Computed values

| crystal | space group | system | experiment | method | remark | result |
|---|---|---|---|---|---|---|
| (112̄0) CaCN₂ surface | No. 166 | 3.7 Å thick film | - | r2SCAN meta-GGA | - | electron affinity 1.56 eV |
| WMo₂S₂Se₄ | - | neutral Vac_Mo center (next to 4 S and 2 Se) in a sheet, periodic cell with 27 atoms | - | DFT-LDA | doubtful: the moment doesn't fit the electron count, so bands are partly filled on this k-mesh | cell spin magnetic moment 0.633 μ_B; highest spin magnetic moment among all atomic sites 0.080 μ_B |
| ZrTiSi2 | Pmn21 | - | - | AM05 | doubtful: it includes the strain energy of another functional's geometry | ΔH_f -0.95 eV per atom |
| (112̄0) Ag surface | No. 166 | 4.3 Å thick film | bulk Ag (Fm-3m): band gap 0 eV (a metal, no gap) | LDA (VWN) | - | calculated E_g 0.00 eV |